Calculated properties

As measured, Cu3PSe4 (Pmn21) has a = 7.685, b = 6.656, c = 6.377 Å (on the paper's own axes). With r2SCAN, we obtain for enargite-type Cu3PSe4 a lattice constant a of 7.676 Å, a b-axis length of 6.668 Å and a c of 6.377 Å.